Simulation summary

Task: estimate the DFT-PBEsol result for barium metaniobate (space group C2/m) ([001] axis strained uniaxially by -0.8%).
Answer: lowest q = 0 optical phonon frequency ν_opt (minus sign if imaginary) 82.82 cm-1

Q: What does DFT-PBEsol give for CdGa4P4Se (space group R3m) (+1.8% shear strain between [1-100] and [11-20])?
A: The lowest q = 0 optical phonon frequency ν_opt (minus sign if imaginary) is 35.17 cm-1.

Q: What does DFT-PBEsol give for Sc2TiSe4 (space group Cmmm)?
A: The lowest q = 0 optical phonon frequency ν_opt (minus sign if imaginary) is 77.30 cm-1.

Q: What does DFT-PBEsol give for MgZnHg2S4 (space group Cm)?
A: The lowest q = 0 optical phonon frequency ν_opt (minus sign if imaginary) is 24.96 cm-1.

Task: estimate the DFT-r2SCAN result for zinc sulfide (space group R3m).
Answer: lowest q = 0 optical phonon frequency ν_opt (minus sign if imaginary) 57.64 cm-1, orientationally averaged electronic relative permittivity εr,∞ 5.407, mean long-wavelength refractive index 2.325 and optical anisotropy Δn (ne − no) 0.012
Measurements on ZnS (phase not stated) find an electronic permittivity of 5.07 (300 K) and a refractive index of 2.3 (visible spectrum). Measurements on ZnS (wurtzite, P63mc) find a size of the birefringence of 0.02.

Task: estimate the PBEsol+D3 result for LiGaSSe (space group I212121).
Answer: lowest q = 0 optical phonon frequency ν_opt (minus sign if imaginary) 79.30 cm-1

Q: What does DFT-r2SCAN give for Sr2ZnO2Cl2 (space group I4/mmm)?
A: The lowest q = 0 optical phonon frequency ν_opt (minus sign if imaginary) is 94.20 cm-1.

Q: What does DFT-HSE06 give for Cu3Au-type Pt3In (+1.6% biaxial strain parallel to (111), zero out-of-plane strain)?
A: The lowest q = 0 optical phonon frequency ν_opt (minus sign if imaginary) is 93.17 cm-1.

Q: What does DFT-PBEsol give for MgZrCo (space group Cmcm) (at 3 GPa)?
A: The lowest q = 0 optical phonon frequency ν_opt (minus sign if imaginary) is 97.39 cm-1.

Task: estimate the optPBE-vdW result for 1T-niobium diselenide ([1-100] axis strained uniaxially by +0.75%).
Answer: lowest q = 0 optical phonon frequency ν_opt (minus sign if imaginary) 142.4 cm-1

Task: estimate the DFT-r2SCAN result for phenacite-type germanium nitride.
Answer: lowest q = 0 optical phonon frequency ν_opt (minus sign if imaginary) 112.6 cm-1, orientationally averaged electronic relative permittivity εr,∞ 4.773, mean long-wavelength refractive index 2.185 and optical anisotropy Δn (ne − no) 0.032
As measured, Ge3N4 (Fd-3m) has a refractive index of 2.4 (Brillouin scattering combined with laser ultrasonics).

Q: What does DFT-HSE06 give for Tl2MnCl5Br (space group I4mm)?
A: The lowest q = 0 optical phonon frequency ν_opt (minus sign if imaginary) is 17.82 cm-1.

Q: What does BEEF-vdW give for AgAl3 (space group Pmmm) (on the lattice of NiAl3)?
A: The lowest q = 0 optical phonon frequency ν_opt (minus sign if imaginary) is 137.3 cm-1.

Q: What does DFT-HSE06 give for nickel tungstate (space group P-1) (remark: not the ground state)?
A: The lowest q = 0 optical phonon frequency ν_opt (minus sign if imaginary) is 95.67 cm-1.

Task: estimate the MACE-MPA-0 (machine-learned potential) result for KRb3Cl4F4 (space group Amm2) (+3.6% shear strain between [001] and [100]).
Answer: lowest q = 0 optical phonon frequency ν_opt (minus sign if imaginary) 51.63 cm-1

Q: What does DFT-PBEsol give for lanthanum arsenate (space group I41/amd)?
A: The lowest q = 0 optical phonon frequency ν_opt (minus sign if imaginary) is 84.56 cm-1, the mean κ_lat (T = 300 K) is 8.420 W m⁻¹ K⁻¹, the κL perpendicular to c at 300 K is 7.367 W m⁻¹ K⁻¹, the κph ∥ c at 300 K is 10.53 W m⁻¹ K⁻¹ and the mean κ_lat of the monoisotopic crystal at T = 300 K is 8.427 W m⁻¹ K⁻¹.

Task: estimate the PET-MAD-S 1.6+D3(BJ) (machine-learned potential) result for Ba2ZnSeO6 (space group Fm-3m) (ε_biax = +1.2% in the (001) plane).
Answer: lowest q = 0 optical phonon frequency ν_opt (minus sign if imaginary) 104.1 cm-1

Q: What does DFT-PBEsol give for CdHgSe2 (space group R3m)?
A: The lowest q = 0 optical phonon frequency ν_opt (minus sign if imaginary) is 20.38 cm-1.

Q: What does PET-MAD-S 1.6 (machine-learned potential) give for InGa4PSb4 (space group I-4)?
A: The lowest q = 0 optical phonon frequency ν_opt (minus sign if imaginary) is 63.14 cm-1.

Q: What does GAM give for Nb3Al5 (space group Cmmm)?
A: The lowest q = 0 optical phonon frequency ν_opt (minus sign if imaginary) is 130.7 cm-1.

Task: estimate the DFT-HSE06 result for Ba2Pt3Ga (space group Pmm2).
Answer: lowest q = 0 optical phonon frequency ν_opt (minus sign if imaginary) 46.88 cm-1

Task: estimate the PET-OMAD-S (machine-learned potential) result for LaPO3 (space group R3m).
Answer: lowest q = 0 optical phonon frequency ν_opt (minus sign if imaginary) 149.0 cm-1

Q: What does DFT-r2SCAN give for Zr3TiO8 (space group P-43m) (ε_biax = +0.8% in the (001) plane)?
A: The lowest q = 0 optical phonon frequency ν_opt (minus sign if imaginary) is 130.6 cm-1, the orientationally averaged electronic relative permittivity εr,∞ is 5.327, the mean long-wavelength refractive index is 2.308 and the optical anisotropy Δn (ne − no) is 0.003.

Q: What does DFT-PBEsol give for RbAsTe2 (space group R3m)?
A: The lowest q = 0 optical phonon frequency ν_opt (minus sign if imaginary) is 58.43 cm-1.

Task: estimate the DFT-HSE06 result for TiZnGa (space group P-6m2).
Answer: lowest q = 0 optical phonon frequency ν_opt (minus sign if imaginary) 79.25 cm-1

Task: estimate the DFT (LDA) result for zinc-blende indium phosphide (+2% biaxial strain parallel to (110), zero out-of-plane strain).
Answer: lowest q = 0 optical phonon frequency ν_opt (minus sign if imaginary) 288.1 cm-1

Q: What does r2SCAN+D3(BJ) give for ZnCdAl2I8 (space group P1)?
A: The lowest q = 0 optical phonon frequency ν_opt (minus sign if imaginary) is 26.59 cm-1.

Task: estimate the DFT-HSE06 result for BaPd2Ga (space group R-3m).
Answer: lowest q = 0 optical phonon frequency ν_opt (minus sign if imaginary) 51.00 cm-1

Q: What does DFT-PBEsol give for Ta2Co (space group I4/mcm)?
A: The lowest q = 0 optical phonon frequency ν_opt (minus sign if imaginary) is 99.73 cm-1.

Task: estimate the r2SCAN+D3(BJ) result for CuAlCOCl4 (space group P-1) ([100] axis strained uniaxially by +1%).
Answer: lowest q = 0 optical phonon frequency ν_opt (minus sign if imaginary) 30.24 cm-1

Q: What does DFT-PBEsol give for cadmium cyanamide (space group R-3m) ([1-100] axis strained uniaxially by +1.5%)?
A: The lowest q = 0 optical phonon frequency ν_opt (minus sign if imaginary) is 183.8 cm-1 and the κL perpendicular to c at 300 K is 5.225 W m⁻¹ K⁻¹.

Q: What does HISS give for Ti4RuPd (space group P4/mmm) (ε_biax = -1% in the (001) plane)?
A: The lowest q = 0 optical phonon frequency ν_opt (minus sign if imaginary) is 108.4 cm-1.